Calculated properties

crystal & space group & case & method & remark & result & experiment \\
\hline
LiLaAg$_{2}$ & #123 & +1.6% uniaxial strain parallel to [110] & PET-OMAD-S (machine-learned potential) & - & energy relative to the unstrained structure 0.308 meV atom⁻¹; uniaxial stress (+ tensile, − compressive) 0.274 GPa & - \\
Sc$_{4}$AlGaN$_{6}$ & #12 & biaxially strained by +2.4% in the (001) plane & PBEsol0 & - & computed minimum direct energy gap 3.303 eV & - \\
Ce$_{2}$ZrO$_{6}$ & #139 & - & HSE03 & - & computed band gap E$_{g}$ 3.20 eV & - \\
GeSiO$_{4}$ & #65 & biaxially strained by +2% in the (100) plane & GW (G₀W₀@PBE) & - & computed band gap E$_{g}$ 4.84 eV & - \\
Cd$_{2}$ZnSSe$_{2}$ & #119 & - & r²SCAN & - & computed band gap E$_{g}$ 1.32 eV & - \\
WMoS$_{3}$Se & #8 & - & PBE+D3(BJ) & - & atomic volume 17.8 Å³ per atom & - \\
MoCo$_{2}$ & #227 & - & EAM (force field) & - & lowest optical phonon frequency at Γ (imaginary shown as negative) 37.11 cm-1 & - \\
GaBAs$_{2}$ & #115 & - & r²SCAN & - & G$_{Hill}$ 73.51 GPa; Hill-averaged Young's modulus 176.5 GPa; C$_{11}$ 201.9 GPa; C$_{12}$ 26.93 GPa; C$_{13}$ 59.28 GPa & - \\
Sb2V2P3Cl3 & Pmm2 & at 1 GPa & AM05 & - & DOS within ~0.2 eV of E$_{F}$ 0.724 states/eV per atom; spin polarization near the Fermi level 36.34 %; largest on-site spin moment 1.734 μ_B & - \\
InAlPSb & #115 & -2% uniaxial strain parallel to [100] & B3PW91 & - & computed band gap E$_{g}$ 1.14 eV & - \\
Sn$_{2}$SiGeO$_{8}$ & #47 & - & r²SCAN & - & atomic volume 10.4 Å³ per atom & - \\
Sc3In2N5 & R-3m & +0.75% biaxial strain in the (0001) plane & GGA-PBEsol & - & computed band gap E$_{g}$ 1.19 eV & - \\
Tl2TeCl6 & Fm-3m & - & GLLB-SC & - & m$_{e}$* 0.51 m0 & - \\
alpha-quartz silica & - & under biaxial strain of +2% in the (0001) plane, other dimensions fixed & HSE06@PBE & - & computed minimum direct energy gap 7.709 eV & unstrained SiO2 (P42/mnm): optical gap 8.75 eV (single crystal, 290 K, optical absorption threshold) \\
Ti$_{6}$GaBSb & #174 & at a pressure of 16 GPa & GGA-PBE & - & atomic volume 14.5 Å³ per atom & - \\
Hf$_{3}$Zr$_{3}$TiN$_{7}$ & #107 & biaxially strained by -3.6% in the (100) plane & GGA-PBE & - & atomic volume 11.1 Å³ per atom & - \\
IrCo3 & P-6m2 & +2% biaxial strain in the (0001) plane & WC & - & DOS within ~0.2 eV of E$_{F}$ 1.322 states/eV per atom; Fermi velocity averaged over the Fermi surface 2.529 10⁵ m/s; spin polarization near the Fermi level 0.85 %; largest on-site spin moment 1.712 μ_B & - \\
InBP$_{2}$ & #156 & - & PET-OMat-S (machine-learned potential) & - & lowest optical phonon frequency at Γ (imaginary shown as negative) 101.4 cm-1 & - \\
ThSe$_{2}$ (thorium diselenide) & #62 & - & SevenNet-0 (machine-learned potential) & without LO-TO splitting & maximum zone-center phonon frequency (no LO-TO splitting) 182 cm-1 & - \\
Zn$_{7}$S$_{6}$Se & #160 & - & GGA-PBE & - & harmonic mean of the directional hole effective masses 0.424 m0 & - \\
Ca4Sc2Mn2O11 & P4/mmm & - & HSEsol & not the ground state & largest on-site spin moment 2.482 μ_B & - \\
MgZnF$_{4}$ & #65 & - & PBE+D3(BJ) & doubtful & harmonic mean of the directional hole effective masses 2.115 m0 & - \\
Mn$_{3}$Co$_{3}$Pt$_{2}$ & #99 & - & GGA-PBE & not the ground state & atomic volume 13.4 Å³ per atom & - \\
Hf2SSe3 & P-3m1 & +1% biaxial strain in the (0001) plane & LDA & - & computed band gap E$_{g}$ 0.29 eV & unstrained Hf2SSe3 (alloy, P-3m1): band gap 1.35 eV (300 K, optical absorption edge) \\